{"compound": "tetragonal BiOCl", "space_group": "No. 129", "experimental value": "a = 3.891, c = 7.369 Å (diffraction)", "method": "BEEF-vdW", "unit-cell edge length a [angstrom]": 3.939, "c-axis lattice parameter [angstrom]": 8.073}
{"compound": "YNiGe3", "space_group": "No. 65", "experimental value": "Debye temperature 236 K (from the heat capacity, on a single crystal)", "method": "r2SCANh", "θD [K]": 411}
{"compound": "Sr5Nb4O15", "space_group": "P-3c1", "experimental value": "a = 5.655 Å (powder X-ray diffraction)", "method": "r2SCAN+D4", "unit-cell edge length a [angstrom]": 5.662, "c-axis lattice parameter [angstrom]": 22.883}
{"compound": "powellite (CaMoO4)", "system": "at the r2SCAN+D4 geometry", "experimental value": "refractive index 1.97, size of the birefringence 0.011 (powellite, at 589 nm)", "method": "r2SCAN meta-GGA", "remark": "of the electrons alone, at long wavelengths", "refractive index": 1.94, "n_max − n_min": 0.00263}